{"formula": "Cd3CuSc3Si2", "sg": "P-62m, hexagonal", "xc": "DFT (r2SCAN)", "volume [Å³/atom]": 19}
{"formula": "Ti3Ta2C5", "sg": "Immm, orthorhombic", "xc": "r2SCAN+rVV10", "volume [Å³/atom]": 10}
{"formula": "MgP4", "sg": "P2_1/c, monoclinic", "xc": "DFT (r2SCAN)", "volume [Å³/atom]": 20, "experiment": "volume 19.46 Å³/atom (diffraction)"}
{"formula": "Ni3CuCo16Ti4", "sg": "P-43m, cubic", "xc": "DFT-PBEsol", "volume [Å³/atom]": 11}
{"formula": "Al6Ni3Cu", "sg": "Amm2, orthorhombic", "xc": "HISS", "volume [Å³/atom]": 13}
{"formula": "HfPt2S3Se3", "sg": "Cm", "xc": "r2SCAN+D3(BJ)", "volume [Å³/atom]": 21}
{"formula": "RhBiO3", "sg": "Pnma, orthorhombic", "xc": "DFT-PBEsol", "volume [Å³/atom]": 12}
{"formula": "MnO2", "sg": "Fd-3m, cubic", "xc": "hybrid DFT (HSE06)", "remark": "not the ground state", "volume [Å³/atom]": 11, "experiment": "MnO2 (P42/mnm): volume 9.24 Å³/atom (diffraction)"}
{"formula": "InV5C2", "sg": "Immm, orthorhombic", "xc": "MACE-MPA-0 (machine-learned potential)", "volume [Å³/atom]": 12}
{"formula": "Mg5La2Si3", "sg": "P4mm, tetragonal", "xc": "MACE-MPA-0 (machine-learned potential)", "volume [Å³/atom]": 23}
{"formula": "VRu3", "sg": "Pm-3m", "xc": "PET-OMat-S (machine-learned potential)", "volume [Å³/atom]": 14}
{"formula": "GaAlMgTe4", "sg": "C2, monoclinic", "xc": "DFT (r2SCAN)", "volume [Å³/atom]": 33}
{"formula": "SnCu2In2", "sg": "C2/c, monoclinic", "xc": "PET-MAD-S 1.6 (machine-learned potential)", "volume [Å³/atom]": 20}
{"formula": "Pt4PdMn", "sg": "C2/m, monoclinic", "xc": "DFT (r2SCAN)", "remark": "not the ground state", "volume [Å³/atom]": 15}
{"formula": "PtIrCaSi2", "sg": "P4/nmm, tetragonal", "xc": "DFT-PBEsol", "volume [Å³/atom]": 17}
{"formula": "Sr8Te5Se", "sg": "C2/m, monoclinic", "xc": "DFT-PBEsol", "volume [Å³/atom]": 38}
{"formula": "TaLaSrBaO6", "sg": "Cm, monoclinic", "xc": "WC", "volume [Å³/atom]": 15}
{"formula": "CsRbCd2OSe2", "sg": "P-1", "xc": "DFT (r2SCAN)", "volume [Å³/atom]": 29}
{"formula": "InBiTe3", "sg": "P2_1/m, monoclinic", "xc": "HSE06+D3", "volume [Å³/atom]": 40}
{"formula": "Cu3AgBr2Cl6", "sg": "Cm", "xc": "r2SCAN+D3(BJ)", "volume [Å³/atom]": 23}
{"formula": "Ga2GeSe", "sg": "I-42d, tetragonal", "xc": "MACE-MPA-0 (machine-learned potential)", "volume [Å³/atom]": 25}
{"formula": "PtAgO2", "sg": "P2/m", "xc": "r2SCAN-L", "volume [Å³/atom]": 14}
{"formula": "PbCoLaGeSi", "sg": "Imm2, orthorhombic", "xc": "r2SCAN+rVV10", "volume [Å³/atom]": 20}
{"formula": "Sn2PtIrMn2", "sg": "P-4m2, tetragonal", "xc": "DFT-PBEsol", "volume [Å³/atom]": 19}
{"formula": "LiScF4", "sg": "I41/a", "xc": "DFT (r2SCAN)", "volume [Å³/atom]": 10}
{"formula": "Zn2Cu4Y3", "sg": "C2/m, monoclinic", "xc": "PET-MAD-S 1.6 (machine-learned potential)", "volume [Å³/atom]": 19}
{"formula": "CuRhCa3", "sg": "Pmmn, orthorhombic", "xc": "DFT (r2SCAN)", "volume [Å³/atom]": 25}
{"formula": "Al2Se5", "sg": "C2/m, monoclinic", "xc": "r2SCAN+D3(BJ)", "volume [Å³/atom]": 25}
{"formula": "InPd2", "sg": "Pnma, orthorhombic", "xc": "r2SCAN+SOC", "volume [Å³/atom]": 17}
{"formula": "SnZnPSb", "sg": "Cc, monoclinic", "xc": "hybrid DFT (HSE06)", "volume [Å³/atom]": 27}
{"formula": "CdO", "sg": "P6_3/mmc, hexagonal", "xc": "PET-OMat-S (machine-learned potential)", "volume [Å³/atom]": 16, "experiment": "CdO (Fm-3m): volume 12.94 Å³/atom (diffraction)"}
{"formula": "V3Ir", "sg": "Fm-3m", "xc": "r2SCAN+rVV10", "volume [Å³/atom]": 13, "experiment": "V3Ir (Pm-3n): volume 13.70 Å³/atom (diffraction)"}